First-principles data

Crystal & Space group & System & Functional & Remark & Result & expt. \\
\hline
LaAuAs & P3m1 & neutral antisite As on the Au sublattice, supercell size: 27 atoms & DFT (r2SCAN) & doubtful: a reported test of magnetic order or of stability may not show what is said of it & largest atomic shift in the host crystal 0.877 Å & - \\
Nb₄Rh(10-11) surface & R-3m & t_film = 11.4 Å & HISS & - & DOS within ~0.2 eV of E_F 0.730 states/eV per atom & - \\
ZnPVO₅ & C2/c & neutral antisite P on the vanadium sublattice, supercell size: 32 atoms & hybrid DFT (HSE06) & doubtful: the cell's symmetry or starting geometry may have kept it from a lower structure & computed largest gap near E_F 2.048 eV; computed E_gap (HOMO-LUMO) 2.048 eV & - \\
Mg₃BN₃ & P4/mmm & substitutional Mn on the Mg site (5-fold site), 1 out of 24 & r2SCAN+rVV10 & - & total spin magnetic moment of the cell 5 μB; largest atomic spin magnetic moment 3.922 μB & - \\
CsCaMnCl6 & C2 & (100) surface, 3.5 Å film & hybrid DFT (HSE06) & - & electron affinity (EA) 5.47 eV & - \\
Cu₂AlBS₄(100) surface & I-4 & t_film = 10.1 Å & DFT (r2SCAN) & - & surface energy γ 1.20 J/m2 & - \\
Co₃NiSe₂S₆ & C2/m & - & hybrid DFT (HSE06) & doubtful: it includes the strain energy of another functional's geometry & Co₃NiSe₈–Co₃NiS₈ mixing energy (C2/m endmembers as reference) 4.890 meV per atom & - \\
Y₅CuGa₄ & P4/mmm & - & DFT-PBEsol & - & bulk modulus K 73 GPa & - \\
BiVO₄(100) surface & C2 & t_film = 9.5 Å & AM05 & - & electron affinity (EA) 4.61 eV & - \\
Ru₈PbB₉ & R3m & dopants on nearby sites & DFT (r2SCAN) & - & shortest Pb–Pb distance 2.800 Å & - \\
SrCaTe4 & P4/nbm & (100) surface, 6.8 Å film & DFT-PBEsol & - & surface energy γ 0.44 J/m2 & - \\
GaAl₄As₄Sb(100) surface & I-4m2 & t_film = 4.1 Å & hybrid DFT (HSE06) & - & electron affinity (EA) 3.44 eV & - \\
Y₂Pt₂Bi & P4/mbm & - & DFT-PBEsol & doubtful & DOS within ~0.4 eV of E_F 0.416 states/eV per atom & - \\
C & P6/mmm & neutral H interstitial, 72-atom cell & SCAN & - & total spin magnetic moment of the cell 1 μB; largest atomic spin magnetic moment 0.373 μB & - \\
Sn3O4 & P21/c & - & optB88-vdW & - & computed largest gap near E_F 1.899 eV; computed E_gap (HOMO-LUMO) 1.899 eV & Sn3O4 (P21/c): band gap 2.46 eV (powder, nanostructure, UV-vis diffuse reflectance) \\
Ba₂SrCaSe₄ & P2/m & - & PET-MAD-S 1.6 (machine-learned potential) & - & bulk modulus K 44 GPa & - \\
Ba₂AgSi & - & (11-20) surface slab, thickness ≈ 9 Å, indices referred to the ordered cell, Au substituted for the outermost Ag & HSE03 & - & vacuum work function 2.47 eV & - \\
TiMnO₄(001) surface & P2/c & t_film = 9.7 Å & DFT-PBEsol & not the ground state & electron affinity (EA) 5.73 eV & - \\
Cs₂CdGeTe₄ & I-42m & - & DFT (r2SCAN) & - & V/N 39.5 Å3/atom & - \\
Cs2BaI4 & C2/m & (001) surface, 9.3 Å film & DFT (r2SCAN) & - & valence band maximum below the vacuum level 5.63 eV & - \\
FeSi₂ & Cmce & substitutional Ta on the Fe site (site 2 of 2), 1 out of 16 & r2SCANh & - & computed E_gap (HOMO-LUMO) 1.063 eV; total spin magnetic moment of the cell 1 μB; largest atomic spin magnetic moment 1.375 μB & - \\
Ti₂MoPd(110) surface & Fm-3m & t_film = 4.4 Å & r2SCAN+SOC & - & surface energy γ 2.19 J/m2 & - \\
AgCo₂GaF₈ & Cmmm & substitutional Zn on the Ag site, 1 out of 4 & vdW-DF2 & not the ground state & total spin magnetic moment of the cell 23 μB; largest atomic spin magnetic moment 2.601 μB & - \\
RbSn₂Br₅ & I4/mcm & - & SevenNet-0+D3(BJ) (machine-learned potential) & - & E_form -1.32 eV atom⁻¹ & - \\